Simulation summary

optPBE-vdW run on platinum nickel germanide PtNi₆Ge in P6̄m2, no. 187, neutral vacancy on the nickel sublattice (V_Ni) (site 1 of 2), supercell size: 24 atoms finished: DOS near EF (about ±0.4 eV) = 1.464 states/eV per atom, spin polarisation of the electronic states near the Fermi level = -18.66 %, total spin moment ms of the cell = 4.321 Bohr magnetons, maximum atom-resolved spin moment = 0.277 Bohr magnetons
PET-OMat-S (machine-learned potential) run on Cu₂ZnSiSSe₃ in Cm, no. 8 finished: Hill shear modulus = 30.54 GPa, E_VRH = 79.59 GPa, ν_VRH = 0.303, polycrystalline longitudinal sound velocity = 4.710 km/s, aggregate shear-wave velocity VS = 2.504 km/s, θD from the mean sound velocity = 302.6 K
r²SCAN run on MnFe₂Ni₃ intermetallic in P4/nmm, no. 129, (100)-oriented surface, film thickness 5.2 Å finished: workfunction = 4.52 eV
GGA-PBEsol run on Nb2V3Al in R-3m, Hf substituting for V, 1 in 12 finished: DOS near EF (about ±0.4 eV) = 1.023 states/eV per atom
MS-B86bl run on Al7P6As in Imm2, Sn substituting for Al (site 1 of 4), 1 in 14 (remark: doubtful: it includes the strain energy of another functional's geometry) finished: substitution energy = 2.28 eV
HISS+SOC run on MgIr₂Zn₆ intermetallic, (112̄0)-cut slab, thickness ≈ 7 Å, indexed as {10-10} in the underlying hexagonal cell, In substituted for the outermost Zn finished: computed E_gap = 0.00 eV
r2SCAN+D3(BJ)-ATM+SOC run on half-Heusler LiGaSi(110) surface, film thickness 22.6 Å (remark: doubtful: it includes the strain energy of another functional's geometry) finished: surface energy = 1.18 J m⁻²
HSE run on ScTi2Ru3 in P4/mmm, neutral Ru vacancy (next to 6 Ru and 8 Ti), 54-atom cell finished: DOS near EF (about ±0.4 eV) = 0.308 states/eV per atom
r2SCAN+SOC run on BaAg₂Al₂ intermetallic in P4/nmm, no. 129, (100)-oriented surface, film thickness 4.6 Å finished: workfunction = 2.96 eV
r²SCAN run on Au₂LiPO₄ in I4̄, no. 82 finished: mean atomic volume = 12.4 A^3/atom
HSE run on VPdNi₄ intermetallic in F4̄3m, no. 216, neutral nitrogen interstitial defect (Nᵢ), 24-atom supercell, referenced to the pure elements (remark: doubtful: it includes the strain energy of another functional's geometry) finished: formation energy = 0.64 eV
rev-vdW-DF2 run on Hf₂Zr₃S₇Se₃ in Cm, no. 8, nanosheet, 2-layer (remark: doubtful) finished: ionisation energy = 6.23 eV
r²SCAN run on Ti₂TaMo₂ intermetallic in R3̄m, no. 166, (0001)-oriented surface, film thickness 9.2 Å finished: average nearest-neighbour interatomic distance = 2.631 Å, distance between the top and bottom atomic planes of the slab = 7.855 Å, separation of the closest pair of atoms = 2.593 Å
r2SCAN+rVV10 run on niobium nickel selenide NbNi₃Se₄ in P4̄3m, no. 215 finished: maximum atom-resolved spin moment = 0.801 Bohr magnetons
PET-OMat-S (machine-learned potential) run on TaW₇ intermetallic in P4̄m2, no. 115, neutral vacancy on the tungsten sublattice (V_W) (site 3 of 3), 32-site supercell, μ_W at the W-rich limit finished: formation energy = 3.53 eV
r2SCAN+SOC run on titanium niobium carbide TiNb₂C₂ in C2/c, no. 15 finished: DOS near EF (about ±0.4 eV) = 0.499 states/eV per atom
DFT-LDA run on HfSn₂SiO₈ in Immm, no. 71 finished: computed E_gap = 2.15 eV
TASK run on Mg14NbGa in P-6m2, neutral O interstitial, 32-atom cell finished: DOS near EF (about ±0.4 eV) = 0.344 states/eV per atom
HSE run on Heusler ZrNi₂Ga(110) surface in Fm3̄m, no. 225, film thickness 6.4 Å (remark: doubtful: it includes the strain energy of another functional's geometry) finished: surface energy = 1.66 J m⁻²
GGA-PBEsol run on vanadium telluride V₉Te₈ in P1, no. 1, bismuth atom occupying a vanadium lattice site (Bi_V) (site 1 of 9), site fraction 1/18 finished: DOS near EF (about ±0.4 eV) = 0.737 states/eV per atom, spin polarisation of the electronic states near the Fermi level = 1.20 %, total spin moment ms of the cell = 0.903 Bohr magnetons, maximum atom-resolved spin moment = 1.072 Bohr magnetons
GGA-PBEsol run on Ag₂Ga₄As₂SeS₃ in C2, no. 5 finished: bulk modulus K = 67 GPa
HSE run on nickel vanadium oxide NiVO₄ in C2/c, no. 15, (110)-oriented surface, film thickness 13.6 Å (remark: doubtful: the run may have ended in a false, metastable or unconverged electronic or spin state) finished: total magnetic moment per atom = 0.22 μ_B/atom
r²SCAN run on NbCoAl₅ intermetallic in P4/mmm, no. 123, iron atom occupying a cobalt lattice site (Fe_Co), site fraction 1/4 finished: DOS near EF (about ±0.4 eV) = 0.445 states/eV per atom
r²SCAN run on calcium bismuth ruthenium oxide CaBi₂RuO₆ in R3, no. 146, neutral vacancy on the bismuth sublattice (V_Bi) (site 1 of 2), supercell size: 30 atoms finished: DOS near EF (about ±0.4 eV) = 0.067 states/eV per atom, spin polarisation of the electronic states near the Fermi level = 5.97 %, total spin moment ms of the cell = 9 Bohr magnetons, maximum atom-resolved spin moment = 1.759 Bohr magnetons
r²SCAN run on gamma-TeO₂(100) surface, film thickness 8.6 Å finished: ionisation energy = 6.90 eV
GGA-PBEsol run on copper platinum antimonide CuPtSb in F4̄3m, no. 216 finished: computed E_gap = 0.00 eV
r²SCAN run on L12 Pd₃Sn finished: lattice parameter a = 4.008 Å; vs experiment: a = 3.976 Å (diffraction)
GGA-PBEsol run on tetragonal HfO₂, gadolinium atom occupying a hafnium lattice site (Gd_Hf), site fraction 1/8 finished: lattice parameter a = 3.608 Å, c lattice constant = 5.162 Å, average nearest-neighbor distance at the 4-coordinate dopant site = 2.290 Å, ΔV_atom/V_atom = 2.242 %
r²SCAN run on MgZnSnO4 in Cm, S substituting for O (site 5 of 6), 1 in 16 finished: substitution energy = 3.32 eV
DFT-LDA run on BaIrIn₂ intermetallic in R3m, no. 160, (112̄0)-oriented surface, film thickness 9.3 Å finished: workfunction = 3.00 eV
r²SCAN run on scandium iridium bismuth oxide Sc₂IrBiO₈ in Cmmm, no. 65, neutral antisite iridium on the scandium sublattice (Ir_Sc), supercell size: 24 atoms (remark: not the ground state; doubtful: the moment doesn't fit the electron count, so bands are partly filled on this k-mesh) finished: total spin moment ms of the cell = 1.868 Bohr magnetons, maximum atom-resolved spin moment = 0.817 Bohr magnetons
HSE run on Cs₂AuBi intermetallic in Cmcm, no. 63 finished: computed largest energy gap near the Fermi level = 1.331 eV, computed occupied-unoccupied gap = 1.331 eV